Q: What does DFT-PBE give for KLi2PS4 in I-42m?
A: The lowest Γ-point phonon frequency excluding acoustic modes (imaginary reported as negative) is 83.02 cm-1, the average high-frequency dielectric constant is 4.038, the orientationally averaged refractive index in the long-wavelength limit is 2.010 and the double refraction (n$_{e}$ − n$_{o}$) is 0.008.

Q: What does DFT-PBE give for TiMo3Ru4 in Cmmm (on the lattice of TiNb3Ru4)?
A: The density of states within about 0.2 eV of the Fermi energy is 0.732 states/eV per atom.

When BaSnO3 (Pm-3m) is measured, the volume is 13.87 Å³/atom (diffraction).
Task: estimate the vdW-DF2 result for BaSnO3 in Imma.
Answer: volume 15.9 Å3/atom

Task: estimate the DFT-PBEsol result for Fe$_{2}$PtPdNi$_{4}$ in Pmmm, #47.
Answer: magnetization M 1.17 μ_B/atom

Task: estimate the HSE06@PBE result for PbHfO$_{2}$S in P4/mmm, #123.
Answer: theoretical smallest direct gap 2.128 eV

Q: What does HSE06@PBE give for Al$_{3}$As$_{2}$Sb in Imm2, #44 (-1% (001) biaxial strain)?
A: The theoretical VBM–CBM gap is 1.60 eV.

As measured, ErP (Fm-3m) has a density of 7.472 g/cm³ (X-ray) and a = 5.606 Å (NaCl type).
Q: What does DFT-PBEsol give for ErP in Fm-3m (remark: not the ground state)?
A: The crystallographic density D$_{x}$ is 7.690 g/cm^3, the average nearest-neighbor distance is 2.776 Å, the lattice parameter a is 5.553 Å and the ⟨d⟩ from the P site to its 6 NNs is 2.776 Å.

Task: estimate the PET-MAD-S 1.6 (machine-learned potential) result for Sc$_{5}$N$_{4}$P in I4/m, #87.
Answer: single-crystal elastic constant C44 127.2 GPa